Calculated properties

formula	space group	case	observed	theory	remark	result
Pd2NiPtGe4	Pm	m/n superlattice, m = 1, n = 1	-	MACE-MPA-0 (machine-learned potential)	-	volume per atom 16 Å^3/atom
CsSnI2Br	Pmmm	-	-	DFT (PBEsol)	-	volume per atom 42 Å^3/atom
MnFeNi2	I4/mmm	-	-	DFT (PBE)	-	formation enthalpy 0.0 eV/atom
LuSbPNF2	Pm	m/n superlattice, m = 2, n = 2	-	PET-MAD-S 1.6 (machine-learned potential)	-	bulk modulus K 60 GPa
SrMg2N2	P-3m1	-	-	GLLB-SC	-	directionally averaged hole effective mass (harmonic mean) 0.611 m_e
Li2MgAg	Pmmm	m/n superlattice, m = 3, n = 3	-	DFT (PBE)	-	bulk modulus K 31 GPa
gallium selenide (GaSe)	-	sheet, 180°-twisted bilayer, Se-on-Se stacking	-	PBE+D3(BJ)	-	adhesion energy between the two layers 0.198 J/m2
Al2AsP	P3m1	m/n superlattice, m = 3, n = 3	-	SevenNet-0 (machine-learned potential)	-	formation enthalpy -0.6 eV/atom
Y2AlN3	P-3m1	-	-	PET-OMAD-S (machine-learned potential)	-	volume per atom 12 Å^3/atom
TaAsP	P2/c	m/n superlattice, m = 2, n = 2	-	DFT (PBE)	-	mean separation ⟨d⟩ between arsenic and its 6 closest neighbors 2.710 Å; mean separation ⟨d⟩ between phosphorus and its 6 closest neighbors 2.663 Å
HfCrN2	P-3m1	-	-	PET-OMat-S (machine-learned potential)	-	volume per atom 11 Å^3/atom
CdCl2	-	sheet, two layers, turned 180°, Cl over Cl	-	rev-vdW-DF2	-	calculated band gap 3.6 eV
La2Br3Cl3	P-6	3 + 3 superlattice	-	DFT (PBEsol)	-	volume per atom 28 Å^3/atom
rutile vanadium dioxide	P42/mnm	-	volume = 9.77 Å³/atom (diffraction)	SevenNet-0 (machine-learned potential)	-	volume per atom 10 Å^3/atom
FePdNiPt	P4/mmm	2 + 2 superlattice	-	WC	doubtful: it includes the strain energy of another functional's geometry	formation enthalpy -0.1 eV/atom
ZrHfCN	P4/mmm	-	-	DFT (PBE)	doubtful: it includes the strain energy of another functional's geometry	formation enthalpy -1.5 eV/atom